[HSE] K2ZnF4 (space group I4/mmm): calculated min. direct gap = 8.22 eV
[HSE] Ge2As2Se5 (space group #164): calculated min. direct gap = 0.78 eV, calculated E_gap with SO coupling = 0.73 eV
[HSE] Ag2AlBS4 (space group #82): calculated min. direct gap = 3.42 eV
[HSE] Ag2CdGeTe2S2 (space group #5): calculated min. direct gap = 1.11 eV, calculated E_gap with SO coupling = 1.01 eV
[HSE] Zr3Sb4O12 (space group #37): calculated min. direct gap = 3.88 eV, calculated E_gap with SO coupling = 3.83 eV, density ρ = 5.41 g/cm³, formation energy with respect to competing phases = 118 meV atom⁻¹
[HSE] Ba4PtTi3O12 (space group #166): calculated min. direct gap = 3.33 eV
[HSE] TbMoO4Cl (space group C2/m) (remark: 4f levels left out): calculated min. direct gap = 4.21 eV
[HSE] Zn2Te3O8 (space group #15): calculated min. direct gap = 4.78 eV
[HSE] CaCdO2 (space group #123): calculated min. direct gap = 2.79 eV; vs observed: Cd0.5Ca0.5O (alloy, Fm-3m): optical gap = 2.83 eV
[HSE] AgZn2InTe4 (space group #6): calculated min. direct gap = 0.90 eV, calculated E_gap with SO coupling = 0.78 eV
[HSE] InS2 (space group #12): calculated min. direct gap = 1.96 eV
[HSE] Sr2HoBiO6 (space group #14) (remark: 4f levels left out): calculated min. direct gap = 4.01 eV